CdSbSnCl in Pmmn | DFT (PBEsol) | atomic volume 26.1 Å³ per atom
AlIn3O6 in R3 | rev-vdW-DF2 | atomic volume 11.7 Å³ per atom
ordered Ge0.75Si0.25 in R3m, -2.4% (11-20) biaxial strain | GFN1-xTB (tight binding) | atomic volume 23.1 Å³ per atom
Cd2HgS2Se in P3m1, under 2 GPa | AM05 | atomic volume 25.4 Å³ per atom
YNbO4 in P-4m2 | DFT (PBE) | atomic volume 11.7 Å³ per atom [experiment: YNbO4 (C2/c): volume = 12.22 Å³/atom (diffraction)]
SnSi11 in Cm, under 2 GPa | DFT (PBE) | atomic volume 22.7 Å³ per atom
Sn2Ge2SSe2Te in Pm, at 3 GPa | rev-vdW-DF2 | atomic volume 24.3 Å³ per atom
ordered W0.75Mo0.25Se2 in Imm2, +0.8% (010) biaxial strain | GFN1-xTB (tight binding) | atomic volume 19.3 Å³ per atom
Mn2NiAuSb2 in R3m, +1% biaxial strain in the (0001) plane | DFT (PBE) | atomic volume 20.0 Å³ per atom
MgCdSi in I-4m2 | DFT (PBE) | atomic volume 22.9 Å³ per atom
Hg2Cd2S3Se in P3m1, -1.5% (11-20) biaxial strain | Stillinger-Weber (force field) | atomic volume 25.2 Å³ per atom
CoNiSi4 in P4/mmm, -2% uniaxial strain along [001] | DFT (PBE) | atomic volume 12.9 Å³ per atom